Calculated properties

* Li₂NdTe₂ (space group P-3m1): r²SCAN ρ_calc 5.15 g/cm³, energy above the lowest-energy combination of other phases 14 meV atom⁻¹, DOS(E_F) 0.32 per eV per atom
* KLaNaNbO₅ (space group P4/nmm): r2SCAN+rVV10 shear modulus μ 39 GPa, modulus of elasticity in tension 100 GPa
* CaF₅Mn (space group C2/c): r2SCAN+U fit to orders spin-wave bandwidth (total-energy mapping method) 11 meV, Weiss constant from a fit to ordered spin states -82 K, magnon speed from a fit to the energies of magnetic configurations 6.4 km s⁻¹, MFA antiferromagnetic transition temperature T_N by energy-mapping analysis 84 K
* F₂LiO₂P (space group P-42₁m): rev-vdW-DF2 cell volume per atom 13.3 Å³ per atom
* AgPd₂Se₄Sn (space group P-3m1): r²SCAN formation energy per atom -0.23 eV per atom
* Bi₃Lu₅ (space group P6₃/mcm): r²SCAN cell volume per atom 26.9 Å³ per atom
* elpasolite AlH₆K₂Na: HSE06 calculated minimum direct energy gap 3.93 eV
* Al₂Bi₂Na₂O₇ (space group P-3): r²SCAN ρ_calc 5.30 g/cm³, energy above the lowest-energy combination of other phases 43 meV atom⁻¹, cohesive energy 4.78 eV per atom
* Ba6Bi2AsN (space group Fm-3m): HSE06 calculated bandgap 0.80 eV
* PRu₂Si (space group Pmn2₁): r²SCAN formation energy per atom -0.66 eV per atom
* Cl₆K₂Mn (space group Fm-3m): r2SCAN+U+rVV10 K_0 22 GPa
* LiBa2OsO6 (space group Fm-3m), compare: elements: PBEsol V_0 (PBEsol) 12.92 Å³ per atom, energy of formation ΔE_f (GGA-PBEsol) -2.153 eV per atom, highest PBEsol on-site magnetic moment 0.11 μ_B; vs observed: volume = 13.31 Å³/atom (diffraction)